Computed values

At the GW (G₀W₀@r2SCAN) level, CaIn2As2 [P63/mmc] shows a calculated lowest direct band-gap energy E_dir of 0.594 eV. At the PET-OMAD-S (machine-learned potential) level, Mg2Sc2Pd3Pt9 [Fmm2, #42] (remark: without LO-TO splitting) shows a top zone-centre optical mode of 284 cm-1. At the PET-OMAD-S (machine-learned potential) level, TiW3S6Se2 [R-3m, #166] shows a mean atomic volume of 17.8 Å3/atom. At the DFT-HSE06 level, Ruddlesden-Popper strontium orthotitanate shows a mean atomic volume of 13.6 Å3/atom. As measured, it has a volume of 13.58 Å³/atom (diffraction). At the DFT-r2SCAN level, Cd4ZnSTeSe3 [C2, #5] (+1.6% uniaxial deformation along [010]) shows an a of 6.023 Å, a length of lattice vector b of 30.97 Å, a cell length c of 6.030 Å, a crystallographic density D_x of 5.384 g cm⁻³, an average distance from each atom to its closest neighbor of 2.593 Å and a shortest center-to-vertex distance in the Cd coordination polyhedron of 2.561 Å. At the DFT (LDA) level, GaAl5P4As2 [Cm] shows a calculated E_g of 1.43 eV. At the MACE-MPA-0 (machine-learned potential) level, HfZr7C4O [R3m, #160] (remark: without LO-TO splitting) shows a top zone-centre optical mode of 539 cm-1. According to DFT-PBEsol, CoPt2Cu2Al [Fmm2] (at 3 GPa) has an average DOS within approximately ±0.2 eV of the Fermi level of 0.830 states/eV per atom, a spin polarisation of the electronic states near the Fermi level of -30.17 % and a largest atomic spin magnetic moment of 1.114 μB. At the DFT-HSE06 level, InAl2GaP3As [Pm] shows a calculated lowest direct band-gap energy E_dir of 2.193 eV. According to GFN1-xTB (tight binding), rhombohedral graphite (carbon) [R-3m, #166] (-1.5% uniaxial deformation along [11-20]) has an E_strained − E_unstrained of 6.603 meV per atom and a uniaxial stress (tension positive) of -16.63 GPa. According to MACE-MPA-0 (machine-learned potential), LaTeSe2O [P4/nmm] (+0.75% biaxial strain in the (001) plane) has an E_strained − E_unstrained of 1.178 meV per atom and an average in-plane stress (tensile positive) of 1.035 GPa. At the DFT-PBEsol level, Nb3W3Mo2 [Cmm2, #35] (+2% uniaxial deformation along [100]) shows an average DOS within approximately ±0.2 eV of the Fermi level of 0.582 states/eV per atom, an E_strained − E_unstrained of 6.499 meV per atom and a uniaxial stress (tension positive) of 6.484 GPa. According to PBEsol+DMFT, dicalcium cuprate (Ca2CuO3) [Immm, #71] (P = 5 GPa) has a largest screened d-shell local moment in the paramagnetic phase of 0.740 μB and a maximum short-time (τ = 0) d-shell moment of 0.901 μB. According to DFT-r2SCAN, CaSc2FeSe6 [R-3, #148] has an average DOS within approximately ±0.2 eV of the Fermi level of 0.548 states/eV per atom and a spin polarisation of the electronic states near the Fermi level of 35.19 %. According to DFT-PBEsol, BaSeP2O8 [C2/m] (-4.5% biaxial strain in the (001) plane, other dimensions held) has a calculated lowest direct band-gap energy E_dir of 3.085 eV. At the DFT-HSE06 level, KIrS2 [R-3m, #166] shows a C33 of 91.70 GPa, a C44 of 35.45 GPa, a ν_VRH of 0.259, a longitudinal acoustic velocity (polycrystalline average) of 4.741 km/s, a v_t (polycrystal) of 2.705 km/s and a Debye temperature from elastic wave velocities of 330.1 K.